Calculated properties

formula; symmetry; case; theory; atomic volume [Å³/atom]; expt.
Ga3RuCaLi; R3m, #160; (0001) plane strained biaxially by -1.5%; PET-OMAD-S (machine-learned potential); 17; -
Hf2GeN4; I-42d, #122; +1.2% uniaxial strain parallel to [001]; DFT-LDA; 12; -
Pt2Ca2Mg; Immm, #71; -; revTPSS; 22; -
InPO4; F-43m; -; MS-PBEl; 23; InPO4 (Cmcm): volume 11.75 Å³/atom (diffraction)
W8TiTa; P-1, #2; -; rev-vdW-DF2; 16; -
YSc3Al4Pb4; Cm; -; r2SCAN meta-GGA; 23; -
GaHgZnKSe4; I-4, #82; -; r2SCAN meta-GGA; 28; -
Zr2VS3Se3; P3m1, #156; -; r2SCAN+rVV10; 23; -
AlTa8; I4/mmm, #139; (001) plane strained biaxially by +1%; GGA-PBEsol; 18; -
TiZrAs; I4/mmm, #139; -; MACE-MPA-0 (machine-learned potential); 18; -
MgScZr2C; P4/mmm; -; MS-B86bl; 20; -
TiZrSb2; R-3m, #166; -; r2SCAN+SOC; 23; -